Compound; Space group; System; Functional; Remark; Result; measured
U2Co2Sn; P4/mbm; (100) slab, 10.8 Å film; LDA; doubtful: it includes the strain energy of another functional's geometry; specific surface energy 1.9 J m⁻²; -
Hf4VN4; I4/m; -; HSE06; doubtful: it includes the strain energy of another functional's geometry; formation energy per atom -1.5 eV atom⁻¹; -
CoCrAs2; Pmn21; (100) surface, 5.2 Å film; PBEsol; -; calculated band gap E_g 0.0 eV; -
In3Ga3AsSb5; Cm; neutral In interstitial, 36-atom cell; HSE06; -; DOS near E_F (about ±0.4 eV) 0.110 states/eV per atom; -
NpRh2Ge2; I4/mmm; -; r2SCAN; -; calculated band gap E_g 0.0 eV; -
NaLi2AsO4; Pmn2_1; (010) slab, 10.4 Å film; r2SCAN; -; CBM depth below vacuum 1.7 eV; -
PdAu12Ag3; P4/mmm; neutral silver vacancy (V_Ag) (site 1 of 2), 32-atom cell, from the pure elements; PET-OMat-S (machine-learned potential); -; E_form 0.6 eV; -
WRu2Ga; P4/mmm; (110) surface, 4.2 Å film; TM; -; calculated band gap E_g 0.0 eV; -
PdAl; P213; Cu substituting for Al, 1 in 16; PET-OMat-S (machine-learned potential); -; substitution energy 1.6 eV; -
Y2O2BrI; P4mm; selenium incorporated on the bromine sublattice (Se_Br), 1 in 4; HSE06+D3(BJ); -; "calculated largest spacing between adjacent energy levels near the Fermi level 3.009 eV; calculated energy separation between the highest filled and lowest empty states 1.198 eV; net magnetic moment of the simulation cell (spin only) 1 Bohr magnetons"; -
MoVC2; P-3m1; (10-10) slab, 9.9 Å film; HSE06; -; DOS near E_F (about ±0.2 eV) 0.417 states/eV per atom; -
Hf2CrB6; P6/mmm; -; SevenNet-0 (machine-learned potential); -; min. optical phonon freq. at Γ (imag. as negative) 114.5 1/cm; -
Ta3VN4; P-6m2; (11-20) surface, 4.3 Å film; PBEsol+DMFT; -; "max. long-lived d moment (PM state) 0.427 Bohr magnetons; largest unscreened (instantaneous) d-shell local moment 1.804 Bohr magnetons; quasiparticle mass enhancement factor m*/m_b 1.133"; -
Hf8AlGaGe2B4; Imm2; -; PBEsol; -; calculated band gap E_g 0.0 eV; -
AsS2; C2; 2D slab, 2 layers; optB86b-vdW; doubtful: the cells may differ in a second way, such as a distortion that only some of them made, so their differences needn't come from the stated change; ionization energy 5.7 eV; -
SnPtGe; F-43m; -; PBEsol; -; DOS near E_F (about ±0.4 eV) 0.415 states/eV per atom; -
SrTeH2F4; P-1; -; SevenNet-0 (machine-learned potential); doubtful; cell volume per atom 23 Å³ per atom; -
wurtzite GaN; P63mc; Pt substituting for Ga, 1 in 18; PBEsol; -; "net magnetic moment of the simulation cell (spin only) 3 Bohr magnetons; largest on-site spin moment 1.087 Bohr magnetons"; -
HfSSe; P2_1/m; 2D slab, 2 layers; rev-vdW-DF2; -; calculated minimum vertical band gap 0.611 eV; -
Ga3Al2N2As3; Cm; neutral interstitial arsenic (As_i), 40-atom cell, from the pure elements; PBEsol; -; E_form 2.3 eV; -
Mg5TiIr6; Immm; (001) surface, 19.5 Å film; HSE06; -; work function Φ 4.1 eV; -
Ta2Fe3Ni; R-3m; Mo substituting for Ta, 1 in 8; r2SCAN; doubtful: it includes the strain energy of another functional's geometry; substitution energy 0.7 eV; -
Sn3GeSSe7; P3m1; -; r2SCAN+D3(BJ); -; "cell length a 3.749 Å; lattice constant c 24.67 Å"; -
InP; -; thin film exposing the (100) face, about 14 Å thick, with As for the outermost P; HSE06; -; calculated minimum vertical band gap 1.585 eV; -
Zn4P2Sb3As3; P1; -; HSE06; doubtful: it includes the strain energy of another functional's geometry; formation energy per atom -0.1 eV atom⁻¹; -
Sr2CaAu4Ga3; P-4m2; -; r2SCAN; -; "cell length a 4.545 Å; lattice constant c 11.24 Å"; -
MgSc2B6; P6/mmm; (10-10) slab, 9.3 Å film; WC; doubtful: it includes the strain energy of another functional's geometry; specific surface energy 3.3 J m⁻²; -
Mn3Fe3Ge2; P-6m2; neutral boron at an interstitial site (B_i), 24-atom cell, from the pure elements; LDA; doubtful: it includes the strain energy of another functional's geometry; E_form -1.0 eV; -
Zr2Pd4ZnAl; P-3m1; neutral zirconium on the aluminum site (Zr_Al), 72-atom cell; r2SCAN; -; DOS near E_F (about ±0.4 eV) 0.543 states/eV per atom; -
GeO2; I-4; antimony incorporated on the germanium sublattice (Sb_Ge), 1 in 12; r2SCAN; -; "calculated largest spacing between adjacent energy levels near the Fermi level 1.843 eV; calculated energy separation between the highest filled and lowest empty states 1.174 eV"; undoped GeO2 (rutile, P42/mnm): band gap = 4.68 eV (10 K, optical absorption)
La3CdO4; Pm-3m; phosphorus incorporated on the oxygen sublattice (P_O) (next to 6 La), 12.5% P; r2SCAN; -; "cell length a 5.262 Å; average distance from the dopant site to its 6 nearest neighbors 2.712 Å; change in cell volume per atom 8.270 %"; -
Ag2In2SiS6; Cc; neutral sulfur vacancy (V_S) (site 5 of 6), 44-atom cell; HLE16; -; "calculated largest spacing between adjacent energy levels near the Fermi level 2.258 eV; calculated energy separation between the highest filled and lowest empty states 2.258 eV"; undoped Ag2In2SiS6 (monoclinic, Cc): band gap = 2.41 eV